First-principles data

compound; symmetry; system; method; remark; result; experiment
Pt2Al3; P-3m1; -; r²SCAN; -; volume per atom 15.9 Å^3/atom; -
cubic VZn3; Pm-3m; at 8 GPa; PET-OMAD-S (machine-learned potential); without LO-TO splitting; highest phonon wavenumber at q = 0 (without LO–TO splitting) 307 cm-1; -
cubic Laves phase SrPt2; -; -; r²SCAN; -; volume per atom 19.9 Å^3/atom; -
tetragonal FeAg; P4/mmm; -; EAM (force field); -; volume per atom 15.0 Å^3/atom; -
2H-GeC; -; at 1.5 GPa; TPSS; -; electron effective mass 0.33 m_0; -
tetragonal HfNbN; P4/nmm; on the lattice of TaNbN; GGA-PBEsol; -; "basal-plane ρ_e-ph at 300 K 49.14 micro-ohm cm; phonon contribution to the c-axis resistivity at 300 K 86.01 micro-ohm cm; e-ph coupling constant 1.202; 300 K electron mean free path 2.348 nm"; -
orthorhombic Al3PSb2; Imm2; on the lattice of Ga3PSb2; GGA-PBEsol; -; calculated direct band gap 0.715 eV; -
tetragonal TiTaMoAl5; P4/mmm; -; DFT-LDA; -; DOS within ~0.2 eV of E_F 0.626 states/eV per atom; -
TiNiSi; F-43m; -; TASK; -; calculated band gap E_g 1.01 eV; -
cubic Ta3AlC; Pm-3m; -; r²SCAN; -; formation enthalpy -0.16 eV atom⁻¹; -
tetragonal Ta2ZrC3; I4/mmm; -; rSCAN; -; DOS within ~0.2 eV of E_F 0.286 states/eV per atom; -
tetragonal NaAlSi; P4/nmm; -; PET-OMAD-S (machine-learned potential); -; "elastic modulus C44 20.11 GPa; polycrystalline Poisson's ratio ν (Hill average) 0.264; longitudinal sound speed in the polycrystalline material 5.654 km s⁻¹; speed of sound (shear waves, polycrystal) 3.202 km s⁻¹; θ_D from elastic constants 387.1 K"; Debye temperature 385 K (tetragonal anti-PbFCl type, calorimetric, low-temperature heat capacity)
α-CsCl; Pm-3m; -; HSE; -; calculated band gap E_g 6.59 eV; band gap 8.3 eV
sulvanite Cu3NbTe4; -; -; HSE; -; calculated band gap E_g 1.51 eV; -
antifluorite Li2Te; -; +1.2% uniaxial strain along [111]; vdW-DF; -; volume per atom 24.7 Å^3/atom; unstrained Li2Te (Fm-3m): volume 22.93 Å³/atom (diffraction)
antifluorite Mg2Si; -; -; GGA-PBEsol; -; "longitudinal sound speed in the polycrystalline material 7.695 km s⁻¹; speed of sound (shear waves, polycrystal) 4.826 km s⁻¹; θ_D from elastic constants 572.7 K"; Debye temperature 578 K (from elastic constants, from measured elastic constants)